{"compound": "Ga2Al3Sb5", "space_group": "C2", "system": "(100) surface, 4.9 Å film", "method": "PW91", "calculated bandgap energy [eV]": 0.0}
{"compound": "chalcopyrite CGSe", "system": "(110)-oriented surface, film thickness 4.0 Å", "method": "rev-vdW-DF2", "ionization energy [eV]": 5.7}
{"compound": "ordered Al₁.₅Ga₀.₅O₃", "space_group": "Cm", "system": "neutral V_Al (site 1 of 3), calculated in a cell of 30 atoms", "method": "HSEsol", "calculated widest gap in the density of states around EF [eV]": 3.754, "calculated electronic gap between occupied and empty levels [eV]": 1.558, "net spin magnetic moment per cell [Bohr magnetons]": 3, "highest spin moment of any atom [Bohr magnetons]": 0.687, "expt.": "Al1.5Ga0.5O3 (alloy, R-3c): band gap 7.88 eV (film, XPS energy-loss onset)"}
{"compound": "lanthanum metal", "system": "(0001) thin film, t ≈ 12 Å, outermost La atoms replaced with Sm", "method": "PBEsol", "mean density of states in a window of roughly ±0.2 eV centred on EF [states/eV per atom]": 4.995, "spin polarization near EF [%]": 78.02, "highest spin moment of any atom [Bohr magnetons]": 5.802}
{"compound": "elemental tin", "space_group": "P6₃/mmc", "system": "(0001)-oriented surface, 7.5 Å thick hydrogen-passivated film", "method": "PBEsol", "ionization energy [eV]": 4.7}
{"compound": "MgAg₃", "system": "(111) thin film, thickness t ≈ 7 Å", "method": "PBEsol", "lattice constant a [angstrom]": 5.770, "mean nearest-neighbor separation [angstrom]": 2.874, "vertical distance between the top and bottom atoms [angstrom]": 4.944}
{"compound": "TaW₃S₇Se", "space_group": "P3m1", "system": "neutral V_S (site 2 of 7), calculated in a cell of 36 atoms", "method": "GFN1-xTB (tight binding)", "mean density of states in a window of roughly ±0.4 eV centred on EF [states/eV per atom]": 0.262}
{"compound": "LaTi2BiO6", "space_group": "Pmm2", "method": "PBEsol", "average volume per atom [Å³ per atom]": 14}